Computed values

Crystal, Space group, Case, expt., Method, Remark, Electron affinity χ [eV]
ScInSb₂Te₆, -, nanosheet, -, PBEsol, doubtful, 4.75
tetragonal germania, -, "(0 0 1)-oriented surface, 5.8 Å thick film", -, r²SCAN, -, 5.73
rock-salt ZnO, Fm-3m, "(001) surface, 6.4 Å film", ZnO (P63mc): electron affinity = 4.3 eV (quoted as conduction band energy), PBEsol, -, 4.43
Sr₂CaF₆, "P-3m1, #164", "(11-20)-oriented surface, 3.9 Å thick film", -, PBEsol, -, 0.93
AgP2SbSe6, C2, "sheet, 2 layers", -, HSE06@PBE, -, 3.83
1T-SnSSe, -, "nanosheet, 3L", -, PBEsol+D3, doubtful, 5.04
InAlSb₂, "P3m1, #156", "(11-20)-oriented surface, 9.1 Å thick film", -, PBEsol, -, 3.93
Sc2OSSe, P63mc, "(11-20) surface, 7.1 Å film", -, LDA, -, 3.55
zinc metastannate, "C2/m, #12", "(1 0 0)-oriented surface, 19.0 Å thick film", -, HSE06@PBE, -, 5.35
In₅GaAs₆, "Cm, #8", "(0 1 0)-oriented surface, 19.5 Å thick film", -, LDA, -, 4.73
MgIn₂HfO₆, "P-3m1, #164", "(11-20)-oriented surface, 3.5 Å thick film", -, HSE06@PBE, -, 3.74
MgZrN₂, "R-3m, #166", "(11-20)-oriented surface, 4.8 Å thick film", -, r2SCAN+rVV10, -, 3.39
Si₂CN₄, "Aea2, #41", "(1 0 0)-oriented surface, 5.5 Å thick film", -, PBEsol, -, 2.90
3C-silicon carbide, "F-43m, #216", "(1 1 0)-oriented surface, hydrogen-terminated film, 6.2 Å thick", -, optB88-vdW, doubtful, 4.13
β-NaFeO2-type zinc germanium nitride, -, "(1 0 0)-oriented surface, 10.8 Å thick film", -, PBEsol, -, 4.55
antimony(III) telluride, -, nanosheet, -, r²SCAN, -, 4.22
RbAgHfTe3, P21/m, "(010) surface, 8.3 Å film", -, PBEsol, -, 3.51
CdHgS₂, "P3m1, #156", "(11-20)-oriented surface, 6.2 Å thick film", -, rev-vdW-DF2, -, 4.59
tetragonal zirconium dioxide, -, "(1 0 0)-oriented surface, 3.6 Å thick film", ZrO2 (phase not stated): electron affinity = 2.07 eV, PBE, -, 2.56
aluminum oxide, "R3m, #160", "(11-20)-oriented surface, 7.5 Å thick film", Al2O3 (amorphous): electron affinity = 3 eV, r²SCAN, -, 2.98
bismuth sulfoiodide, "Pnma, #62", "(0 1 0)-oriented surface, 8.3 Å thick film", "BiSI (Pnma): electron affinity = 4.3 eV (film, nanostructure, UPS ionisation energy minus optical gap)", PBE, -, 3.82
Al₃PAs₂, "P3m1, #156", "(11-20)-oriented surface, 7.9 Å thick film", -, r2SCAN+D3(BJ), -, 4.28
BiSbTe₃, "R3m, #160", "nanosheet, 3L", -, LDA, doubtful, 4.76
sodium yttrium sulfide, "R-3m, #166", "(11-20)-oriented surface, 3.9 Å thick film", -, HSE06@PBE, -, 2.15